Calculations on Cs4HfSe4 [P-42_1c, #114] with PBE yield a calculated band gap Eg of 2.5 eV. With r2SCAN+rVV10, we obtain for Bi2HgTe3 [P-3m1, #164] a net magnetic moment μ of 0.0 Bohr magnetons per atom. With G0W0 with the Bethe-Salpeter equation (from r2SCAN), we obtain for MgAl2ZrN4 [I-4, #82] a calculated optical energy gap from BSE on top of G0W0 of 4.38 eV, a lowest direct exciton energy (G0W0+BSE) of 4.47 eV and a calculated exciton binding energy included in the optical gap of 0.35 eV. With HSE06, we obtain for Pt2TeI6 [P-1, #2] a calculated band gap Eg of 1.1 eV. Calculations on CaSc2SnO6 [P-1, #2] with PBE yield a net magnetic moment μ of 0.0 Bohr magnetons per atom. Calculations on TiHg [P4/mmm, #123] with PBE yield a volume per atom of 19 Å³ per atom. In experiments on TiHg (P4/mmm), the volume is 18.29 Å³/atom (diffraction). With r2SCAN, we obtain for TiNb2Ni4Pt3 [Cm, #8] a volume per atom of 14 Å³ per atom. With PBE, we obtain for ScRhP [P-62m, #189] a net magnetic moment μ of 0.0 Bohr magnetons per atom. With r2SCAN+rVV10, we obtain for Rb4BeP2 [R-3m] a formation energy from the elements of -0.5 eV/atom. Calculations on CuZr2NbS6 [P312, #149] with r2SCAN+rVV10 yield a volume per atom of 19 Å³ per atom. With r2SCAN+rVV10, we obtain for TaNCl2 [P21/m] a formation energy from the elements of -1.5 eV/atom. Calculations on Co3Se2 [P42/nnm] with r2SCAN yield a volume per atom of 16 Å³ per atom. Calculations on Na2PdH4 [P4/mmm, #123] with r2SCANh yield a calculated band gap Eg of 1.3 eV. Calculations on SrLaCrRuO6 [P2_1, #4] with r2SCAN yield a theoretical density of 6.60 g/cm³, an E_compound − E_competing phases of 10 meV per atom and an atomization energy per atom of 5.86 eV/atom. With PBE, we obtain for Li4BO2I3 [P2_1, #4] a net magnetic moment μ of 0.0 Bohr magnetons per atom. Calculations on LuSBr [P21/c] with r2SCAN yield a G-modulus of 28 GPa and a Young's modulus of 71 GPa. Calculations on Cs2AgGaBr6 [P4/mmm] with DD-r2SCANH with spin-orbit coupling yield a DD-r2SCANH minimum direct gap minus fundamental gap of 1.01 eV. With r2SCAN+rVV10, we obtain for ThMnBiN [P4/nmm] a net magnetic moment μ of 0.0 Bohr magnetons per atom. Calculations on ZnCrF5 [C2/c, #15] with r2SCAN yield a largest site-resolved magnetic moment of 2.38 μB, a saturation magnetisation μ_0M_s of 0.00 T and a magnetic energy difference ΔE = E_other − EFM (lowest-energy other order) of -1 meV per magnetic atom. With r2SCAN, we obtain for Pb2Ni2F15 [P1, #1] a formation energy from the elements of -1.8 eV/atom. With r2SCAN, we obtain for NbSn12 [Cmmm, #65] (remark: the magnetic order is undecided) a net magnetic moment μ of 0.0 Bohr magnetons per atom. Calculations on Zr2Mo3Co [R-3m, #166] with r2SCAN yield a largest site-resolved magnetic moment of 1.57 μB, a saturation magnetisation μ_0M_s of 0.00 T, an abs(P(EF)) of 0.0 % and a magnetic energy difference ΔE = E_other − EFM (lowest-energy other order) of -23 meV per magnetic atom. With r2SCAN, we obtain for Gd2B3C2 [Cmmm] a net magnetic moment μ of 0.0 Bohr magnetons per atom. With HSE06, we obtain for Li2Hg3S4 [Cm, #8] a calculated band gap Eg of 1.8 eV.